r²SCAN run on tetragonal Mo5Sb4 (I4/m) finished: K0 = 120 GPa
r²SCAN run on orthorhombic CdLi2O2 (Fdd2) finished: volume per atom = 10.7 Å^3/atom
r²SCAN+U run on triclinic NiLiNa2SbO5 (P-1) finished: mass density = 4.88 g/cm³, energy above the lowest-energy combination of other phases = 22 meV per atom
r²SCAN run on Na2AgPO4 (I-4) finished: mass density = 3.77 g/cm³, energy above the lowest-energy combination of other phases = 34 meV per atom, cohesive energy = 4.43 eV atom⁻¹
r²SCAN+U run on ZnCo4O5 (P-4m2) finished: formation energy = -1.32 eV atom⁻¹
evGW0 from r²SCAN run on tetragonal KRb2CsCl4 (I4/mmm) finished: minimum vertical QP gap in eigenvalue-only self-consistent GW with fixed W (evGW0) = 8.49 eV
r²SCAN run on Nb2NH (P3m1) finished: net magnetic moment μ = 0.00 μB per atom
G0W0 from r²SCAN run on Fr2KYCl6 (Fm-3m) finished: minimum direct gap from r²SCAN-based G₀W₀ = 8.06 eV, energy difference between the lowest direct and fundamental quasiparticle gaps (G₀W₀, r²SCAN starting point) = 0.00 eV
r²SCAN run on cubic PtGdSb (F-43m) finished: energy released on O2 uptake = 8.50 eV per molecule, first-step O2 uptake by mass = 4.2 %
r²SCAN run on rhombohedral ordered Mg0.8Cd0.2Te (R3m) finished: formation energy = -0.96 eV atom⁻¹
r²SCAN+U run on cubic Ac2MnGeO6 (Fm-3m) finished: max. atomic moment = 4.13 μB, μ0M = 0.00 T, energy by which FM order is favored over the best competing order = -22 meV per magnetic atom
r²SCAN+rVV10 run on rhombohedral TlSBr7 (R3) finished: volume per atom = 37.8 Å^3/atom
GGA-PBEsol run on RhPdH3 (R3m) finished: volume per atom = 7.7 Å^3/atom
GGA-PBE run on orthorhombic CoTmO3 (remark: 4f moments left out) finished: net magnetic moment μ = 0.00 μB per atom
r²SCAN+U run on orthorhombic ZrFeF6 (Immm) (remark: the crystal is unstable) finished: decomposition energy per F2 released = 7.44 eV per molecule
r²SCAN run on hexagonal Zn3Co2Ca (P6/mmm) finished: volume per atom = 16.0 Å^3/atom
r²SCAN run on orthorhombic Ir2Ca2Ge (Immm) finished: computed Eg = 0.00 eV
r²SCAN run on PmCo5 (P6/mmm) (remark: 4f moments left out) finished: net magnetic moment μ = 1.33 μB per atom
GGA-PBE run on Tm3NbO7 (Cm) finished: formation energy = -3.36 eV atom⁻¹
a Pourbaix diagram (r²SCAN, with tabulated energies of ions and oxides) run on orthorhombic Mo2Pa2O11 (Cmm2), pH: 7 finished: thermodynamic driving force for aqueous decomposition at pH 7 and a potential of 1.23 V = 0.11 eV atom⁻¹, fraction of non-O, non-H atoms dissolved or released as gas at pH 7 and 1.23 V = 50 %, volume of O-bearing solid corrosion products normalized to the volume of material consumed (pH 7, 1.23 V) = 0.3
r²SCAN+U run on monoclinic MnCa2Cl6 (C2/m) finished: mass density = 1.83 g/cm³, energy above the lowest-energy combination of other phases = 24 meV per atom
HSE run on trigonal HfBe2S4 (P-3m1) finished: computed minimum direct band gap = 2.83 eV
r²SCAN+rVV10 run on monoclinic NbMgRbO4 (P21/m) finished: computed Eg = 3.41 eV
vdW-DF3-opt2 run on orthorhombic PdSeS (Pca21) finished: formation energy = -0.28 eV atom⁻¹